Calculated properties

body-centered cubic Ti by MEAM (force field) -> volume 17.4 Å³ per atom [expt.: volume = 17.68 Å³/atom (298 K, diffraction)]
Zr$_{3}$Si$_{3}$N$_{8}$ in Pm by MACE-MPA-0+D3(BJ) (machine-learned potential) -> volume 13.5 Å³ per atom